- Ti3Br7Cl (Cm): r2SCAN+U+rVV10 hole effective mass parallel to the layers 1.3 m₀, m*_DOS,h 1.6 m₀, effective density of states for holes at T = 300 K 5.2e+19 cm⁻³, energy separation to the next valence band of the same spin 0.12 eV, absolute VBM↑–VBM↓ separation 1.79 eV
- V4AuSnC2 (P-6m2): DFT-r2SCAN E_form -0.40 eV/atom
- BaPd5Al2 (Immm, No. 71): DFT-r2SCAN (remark: metallic, and in good metals electrons carry most of the heat) bulk-to-shear modulus ratio 2.35, speed of sound (longitudinal) 4.25 km/s, transverse wave speed c_T 2.22 km/s, v_m 2.48 km/s, T_Debye 279 K, amorphous limit of the lattice thermal conductivity 0.69 W m-1 K-1
- C20H34N4O8Pd (P-1, No. 2): r2SCAN+rVV10 per-atom electron population of the occupied C(2p) states 2.9, DOS-weighted average of E − E_VBM over occupied C 2p states -4.75 eV, per-atom electron population of the occupied O(2p) states 4.5, DOS-weighted average of E − E_VBM over occupied O 2p states -3.94 eV
- Sn3Se2S2 (C2/m, No. 12): r2SCAN+rVV10 m*_DOS,h 2.3 m₀, effective density of states for holes at T = 300 K 8.5e+19 cm⁻³, valence-band separation E_v1 − E_v2 0.14 eV
- Zn2(O2)F4 (C2/m, No. 12): DFT-HSE06 calculated electronic band gap 4.71 eV
- KGaH4 (Pnma, No. 62): DFT-r2SCAN volume per atom 14.8 Å³/atom; vs expt.: volume 15.26 Å³/atom (diffraction)
- C15 PuAl2: DFT-r2SCAN shear modulus G 54.0 GPa, Young's modulus 132 GPa, Poisson's ratio (μ) 0.22, crystallographic density D_x 8.24 g/cm3, incompressibility K 77.7 GPa, universal anisotropy 0.09; vs expt.: density 8.089 g/cm³ (X-ray density)
- Sc3OsC3 (Cmcm): DFT-r2SCAN maximum ρλ over the transport axes 32.9 ×10⁻¹⁶ Ω m²
- Ca5N2S2 (C2/m): r2SCAN shifted to the HSE06 gap RI (long-wavelength limit) 2.23, optical dielectric constant 4.95, refractive index at 589 nm 2.39, birefringence in the long-wavelength limit 0.067, Δn(589 nm) 0.081, lowest photon energy with direct absorption coefficient α_dir ≥ 1 μm⁻¹ 2.70 eV
- Y7In (Fm-3m): DFT-r2SCAN volume per atom 31.5 Å³/atom
- Na3Pu2SbTe6 (C2/m, No. 12): r2SCAN+rVV10 shifted to the HSE06 gap RI (long-wavelength limit) 2.79, optical dielectric constant 7.81, refractive index at 589 nm 3.31, birefringence in the long-wavelength limit 0.276, Δn(589 nm) 0.664, lowest photon energy with direct absorption coefficient α_dir ≥ 1 μm⁻¹ 2.06 eV
- BaSrCa2Sb2O (I4mm, No. 107): r2SCAN+rVV10 shifted to the HSE06 gap RI (long-wavelength limit) 2.77, optical dielectric constant 7.69, refractive index at 589 nm 3.12, birefringence in the long-wavelength limit 0.132, Δn(589 nm) 0.005, lowest photon energy with direct absorption coefficient α_dir ≥ 1 μm⁻¹ 1.22 eV
- VCr3Rh12 (P4/mmm, No. 123): DFT-r2SCAN B_0 240 GPa
- RuPt2 (Immm): DFT-r2SCAN Pt–Pt nearest-neighbor distance 2.71 Å, minimum ruthenium–platinum bond distance d_min 2.74 Å
- Li3CrF6 (Pna2_1, No. 33): r2SCAN+U average Li Bader charge 0.92 e, average Cr Bader charge 2.06 e, average F Bader charge -0.80 e
- La4Zn3Si (P4/mmm): DFT-r2SCAN g(E_F) 0.95 per eV per atom
- W2MoMnB4 (Pmm2, No. 25): DFT-r2SCAN volume per atom 9.9 Å³/atom
- Ta3VSe6 (P6_322, No. 182): DFT-r2SCAN g(E_F) 0.14 per eV per atom
- YMg2Ru (Cmcm, No. 63): DFT-r2SCAN volume per atom 21.3 Å³/atom
- KIrP (P4/nmm): r2SCAN+rVV10 minimum iridium–phosphorus bond distance d_min 2.35 Å, minimum potassium–phosphorus bond distance d_min 3.30 Å
- Au4InSb (Cm, No. 8): DFT-HSE06 calculated band gap in the presence of spin-orbit coupling 0.00 eV
- Mg2ZnSeS2 (Cmc21): DFT-r2SCAN hole mass parallel to the c-axis 1.0 m₀, hole effective mass along b 2.3 m₀, m*_h,a 3.0 m₀
- Mg2MnSbO6 (P1): r2SCAN+U net magnetic moment μ 0.00 μB/atom
- YScAu2 (P4/mmm, No. 123): DFT-r2SCAN average Y Bader charge 1.72 e, average Sc Bader charge 1.66 e, average Au Bader charge -1.69 e
- C16H14N4O2 (P-1, No. 2): DFT-HSE06 calculated E_g (direct) 2.16 eV, calculated band gap in the presence of spin-orbit coupling 2.14 eV
- HfZr3Sb4 (P3m1): DFT-r2SCAN electronic density of states N(E_F) with SO coupling 0.40 per eV per atom
- Nb6Mo5Pd (Immm): DFT-r2SCAN minimum niobium–molybdenum bond distance d_min 2.76 Å, minimum niobium–palladium bond distance d_min 2.82 Å
- TiMnAu6 (C2/m, No. 12): DFT-r2SCAN volume per atom 17.0 Å³/atom
- Zr2Pd2Zn3 (C2/m, No. 12): DFT-r2SCAN volume per atom 16.8 Å³/atom
- KTlSe3 (Cmc2_1, No. 36): r2SCAN+SOC SOC-corrected r2SCAN band gap 0.44 eV
- RbKCdO2 (I4mm, No. 107): DFT-r2SCAN valence-band separation E_v1 − E_v2 0.00 eV